PBEsol gives Co₂NiPt₂ (space group R3m) a mean density of states in a window of roughly ±0.2 eV centred on E_F of 1.738 states/eV per atom, a spin polarization ratio near the Fermi energy of -75.05 % and a highest spin moment of any atom of 1.945 μ_B.
r2SCAN gives PtAl (space group P6₃/mmc) a volumetric mass density of 11.10 g/cm^3, an average nearest-neighbor distance ⟨d_NN⟩ of 2.558 angstrom, a unit cell dimension a of 3.746 angstrom, a lattice constant c of 5.465 angstrom and a mean distance between the aluminum site and the 6 closest atoms of 2.558 angstrom. Experiment gives PtAl (P213) a density of 12.8 g/cm³ (X-ray).
rVV10+U gives Li2CuPS4 (space group I-42m) an atomic volume of 18.7 Å³ per atom.
r2SCAN predicts that Ba2UCuO6 (space group Fm-3m) has a mean density of states in a window of roughly ±0.2 eV centred on E_F of 0.771 states/eV per atom.
MN15 predicts that ZnNiO₂ (space group Pmmm) has a net magnetic moment μ of 0.00 μ_B/atom.
rev-vdW-DF2 gives WMo2S2Se4 (space group P3m1) a computed band gap of 0.83 eV.
PBEsol predicts that Cu₅InF₈ (space group C2/m) (remark: doubtful: it relaxed to a cell whose proportions differ from the given one's by over 8%) has a formation energy from the elements of -1.26 eV/atom.
OFR2 predicts that ZrPt₂Se₃Te₃ (space group P3m1) has a mean density of states in a window of roughly ±0.2 eV centred on E_F of 0.241 states/eV per atom.
r2SCAN gives Rh₂NiAl₄ (space group R3̄m) ((0001) biaxial strain, ε = -1.5%) an atomic volume of 13.9 Å³ per atom.
PBEsol predicts that Pt₃Ni₄Cu (space group I4/mmm) (at 10 GPa) has an atomic volume of 11.9 Å³ per atom.
r2SCAN+D3(BJ) predicts that C6Cl2N2S4 (space group P21/c) has an atomic volume of 16.6 Å³ per atom. As measured, it has a volume of 16.90 Å³/atom (293 K, diffraction).
r2SCAN-L predicts that PtPd₂Al (space group Fmmm) has a mean density of states in a window of roughly ±0.2 eV centred on E_F of 0.568 states/eV per atom.